{"compound": "tetragonal YRe4Si2", "space_group": "#136", "system": "silicon-site germanium (Ge_Si), 1 in 8", "method": "rev-vdW-DF2", "remark": "doubtful: it includes the strain energy of another functional's geometry", "substitutional energy [eV]": 0.94}
{"compound": "rhombohedral SrNiCuGa", "space_group": "#160", "system": "copper-site lithium (Li_Cu), 1 in 8", "method": "PBEsol", "substitutional energy [eV]": 0.15}
{"compound": "ZnBr2", "system": "neutral Zn vacancy in a sheet, 36-atom cell", "method": "r2SCAN", "thickness between the outermost atoms [Å]": 4.623, "average nearest-neighbor outward relaxation at the defect site [Å]": -0.044, "greatest distance moved by any host atom [Å]": 1.360}
{"compound": "tetragonal SrGeN2", "space_group": "#122", "system": "(1 1 0) slab, 8.0 Å film", "method": "GLLB-SC", "computed min. direct gap [eV]": 4.082}
{"compound": "trigonal In2NP", "space_group": "#156", "system": "neutral indium vacancy defect (Vac_In) (site 4 of 6), 36-atom cell", "method": "B1WC", "remark": "doubtful: the moment doesn't fit the electron count, so bands are partly filled on this k-mesh", "computed occupied-unoccupied gap [eV]": 0.000, "net spin magnetization integrated over the cell [Bohr magnetons]": 1.501, "largest atomic spin magnetic moment [Bohr magnetons]": 0.393}
{"compound": "rhombohedral La2YGa6", "space_group": "#166", "method": "PBEsol", "ΔHf [eV per atom]": -0.71}
{"compound": "orthorhombic Mg3SSe2", "space_group": "#71", "system": "(0 1 0) slab, 10.7 Å film", "method": "r2SCAN+D4", "surface energy σ [J/m²]": 0.52}
{"compound": "trigonal CaMgRu2O6", "space_group": "#149", "method": "N12", "remark": "not the ground state", "computed band gap [eV]": 0.00}
{"compound": "SnGeIn4Se8", "space_group": "R3m", "system": "neutral In-on-Se antisite (next to 1 Ge and 3 In), 28-atom cell", "method": "EV93", "density of electronic states g(E) within roughly 0.4 eV on either side of the Fermi level [states/eV per atom]": 0.252}
{"compound": "BiSb2GaSe6", "system": "gallium-site zinc (Zn_Ga) in a sheet, 1 in 4", "method": "MACE-MPA-0 (machine-learned potential)", "substitutional energy [eV]": 0.21}
{"compound": "triclinic Y3RhGe3", "space_group": "#2", "system": "germanium-site indium (In_Ge) (next to 1 Ge, 3 Rh and 5 Y), 1 in 12", "method": "HSE06", "remark": "doubtful: it includes the strain energy of another functional's geometry", "substitutional energy [eV]": 1.09}
{"compound": "InGa2P3", "space_group": "P3m1", "method": "HSE06", "computed largest energy gap near the Fermi level [eV]": 1.787, "computed occupied-unoccupied gap [eV]": 1.787}
{"compound": "Al2Te2ClI", "space_group": "Cm", "system": "Ti substituting for Al (next to 1 Cl), 1 in 12", "method": "v2-sregTM", "net spin magnetization integrated over the cell [Bohr magnetons]": 0.999, "largest atomic spin magnetic moment [Bohr magnetons]": 0.859}
{"compound": "Ir2NiGe4", "system": "(001) thin film, about 11 Å thick (on the ordered crystal's own axes)", "method": "PBEsol", "vacuum work function [eV]": 4.77}
{"compound": "monoclinic In2Al", "space_group": "#15", "system": "(0 0 1) slab, 8.9 Å film", "method": "PBEsol", "remark": "doubtful", "density of electronic states g(E) within roughly 0.2 eV on either side of the Fermi level [states/eV per atom]": 0.433}
{"compound": "Ti3MoCo2Si3", "space_group": "Amm2", "method": "LDA", "density of electronic states g(E) within roughly 0.4 eV on either side of the Fermi level [states/eV per atom]": 0.590}
{"compound": "CsTl2NbTe4", "space_group": "I-42m", "system": "(001) surface, 4.5 Å film", "method": "PBEsol", "E_vac − E_CBM [eV]": 3.48}
{"compound": "rhombohedral Cd2AlBiO6", "space_group": "#146", "system": "cadmium-site indium (In_Cd) (site 2 of 2), 1 in 8", "method": "HSE06", "remark": "doubtful", "computed largest energy gap near the Fermi level [eV]": 1.926}
{"compound": "rhombohedral Cd3HgZn3Te7", "space_group": "#160", "system": "zinc-site vanadium (site 1 of 3), 1 in 9", "method": "r2SCAN", "substitutional energy [eV]": 0.72}
{"compound": "hexagonal ScZrIn", "space_group": "#194", "system": "(10-10) slab, 4.3 Å film", "method": "rev-vdW-DF2", "remark": "doubtful: it includes the strain energy of another functional's geometry", "surface energy σ [J/m²]": 1.54}
{"compound": "ZrSeTe", "system": "2D sheet", "method": "HSE06", "computed largest energy gap near the Fermi level [eV]": 0.453, "computed occupied-unoccupied gap [eV]": 0.453}
{"compound": "cubic Y2IrNi", "space_group": "#225", "system": "neutral yttrium vacancy defect (Vac_Y), 32-atom cell, from the pure elements", "method": "PBEsol", "formation enthalpy [eV]": 3.31}
{"compound": "tetragonal Mg2VRh5B2", "space_group": "#127", "system": "vanadium-site iron (Fe_V), 1 in 4", "method": "HSE03", "density of electronic states g(E) within roughly 0.4 eV on either side of the Fermi level [states/eV per atom]": 0.221, "degree of spin polarisation around EF [%]": 16.84, "net spin magnetization integrated over the cell [Bohr magnetons]": 5.878, "largest atomic spin magnetic moment [Bohr magnetons]": 3.696}
{"compound": "rhombohedral AgInTe2", "space_group": "#160", "method": "r2SCAN", "V/N [A^3/atom]": 34.2, "lab value": "AgInTe2 (I-42d): volume = 33.02 Å³/atom (diffraction)"}